Simulation summary

Compound  Space group  System  lab value  Theory  Remark  Result
Ta2VCo2Cu  C2/m  -  -  r²SCAN  -  formation energy -0.1 eV per atom
Ta2W3Ti2  R-3m  -  -  PET-MAD-S 1.6 (machine-learned potential)  -  bulk modulus 175 GPa
cubic Rb2ScAgCl6  #225  -  -  GGA-PBEsol  -  lowest optical phonon at the zone centre (negative if imaginary) -39.35 cm⁻¹
Pb5ZnS6  P-3m1  -  -  r²SCAN  -  formation energy -0.6 eV per atom
tetragonal K2Ca2SbAs  #99  -  -  GGA-PBEsol  without LO-TO splitting  highest zone-center phonon 214 cm⁻¹
cubic FrRbTiCl6  #216  fixed FrCsTiCl6 cell  -  DD-r2SCANH  -  computed smallest direct gap 5.395 eV
Ag2HgI4  P-42m  -  Ag2HgI4 (I-4): band gap 2.45 eV (nanostructure, diffuse reflectance)  HSE06@PBE  -  computed band gap 2.0 eV
trigonal Hf3TaBi2P2  #156  -  -  SCAN+rVV10  -  formation energy -0.7 eV per atom
orthorhombic BaPtInSn2  #44  +1.6% (001) biaxial strain  -  r²SCAN  -  volume 28 Å³ per atom
orthorhombic Ga2Al4Sb3As3  #25  -  -  PET-OMAD-S+D3(BJ) (machine-learned potential)  -  bulk modulus 62 GPa
hexagonal Pt3Sn  #194  -  -  optPBE-vdW  -  density of states within about 0.2 eV of the Fermi level 0.581 states/eV per atom
tetragonal Ca2La4Pb2ON  #139  -  -  PET-OMat-S (machine-learned potential)  -  bulk modulus 59 GPa
monoclinic AgIn  #12  -  -  GGA-PBEsol  without LO-TO splitting  highest zone-center phonon 161 cm⁻¹
monoclinic MgCdHgZnTe4  #6  -  -  HSE12  -  bulk modulus 42 GPa
orthorhombic K5H4Cl  #71  -  -  GGA-PBEsol  -  electron effective mass 0.61 electron masses
Ta2TiFe3Co3Si3  Imm2  -  -  r²SCAN  -  formation energy -0.4 eV per atom
tetragonal CeScSi  #139  -  CeScSi (P-1): ordered moment 1.51 μB (for Ce, 1.5 K, neutron powder diffraction)  TM  -  density of states within about 0.2 eV of the Fermi level 2.514 states/eV per atom; spin polarisation near the Fermi level 51.01 %; largest spin moment on one atom 0.871 μB
zinc-blende GaSb  #216  -  thermal conductivity 0.33 W/(cm K) (zincblende)  GGA-PBEsol  -  mean lattice thermal conductivity at 300 K 32.68 W/(m K); mean lattice thermal conductivity at 300 K with a single isotope of each element 33.57 W/(m K)
orthorhombic CaPdO3  #63  -  -  r²SCAN  -  electron effective mass 1.05 electron masses
tetragonal CaTiNbIr2  #119  -  -  LDA  doubtful: it includes the strain energy of another functional's geometry  formation energy -0.5 eV per atom
zinc-blende SiC  -  +1% (111) biaxial strain  unstrained SiC (3C, F-43m): smallest direct gap 5.8 eV (X5v-X1c critical point transition, assigned with band calculation, reflectivity)  HSE  -  computed smallest direct gap 5.679 eV
trigonal AlB2P3  #156  -  -  WC  -  computed band gap 0.2 eV
trigonal NaAgPtF6  #149  -  -  GGA-PBEsol  without LO-TO splitting  highest zone-center phonon 556 cm⁻¹
orthorhombic ZrTaNb2N4  #25  -  -  GGA-PBEsol  -  elastic Debye temperature 665.8 K
Sr2SnPbSi  Pm  -1.2% biaxial strain in the (010) plane  -  optB88-vdW  -  density of states within about 0.2 eV of the Fermi level 0.400 states/eV per atom; energy relative to the unstrained cell 1.925 meV/atom; mean in-plane stress, positive in tension -0.969 GPa
orthorhombic Pd4Si  #65  -  -  GGA-PBEsol  without LO-TO splitting  highest zone-center phonon 366 cm⁻¹
fcc Ir  #225  -  resistivity 4.7 μΩ cm (fcc)  GGA-PBEsol  -  phonon-limited resistivity at 300 K 4 μΩ cm
trigonal CaMg2P2  #164  -  -  r2SCAN+rVV10  -  hole mass (harmonic mean over directions) 0.368 m_e
Mn2As  P4/nmm  on the lattice of Mn2Sb  -  GGA-PBEsol  -  mean distance to the nearest neighbour 2.525 Å; mean distance from the As site to its 9 nearest neighbours 2.628 Å
rhombohedral CsKBrI  #160  uniaxially strained by +1% along [0001]  -  HSE  -  computed band gap 4.8 eV
tetragonal MgNaAgSnS4  #82  +2.4% strain along [001], no Poisson relaxation  -  r²SCAN  -  energy relative to the unstrained cell 2.270 meV/atom; uniaxial stress, positive in tension 1.212 GPa
tetragonal Ag3Cu  #123  -  -  TPSS  -  formation energy 0.1 eV per atom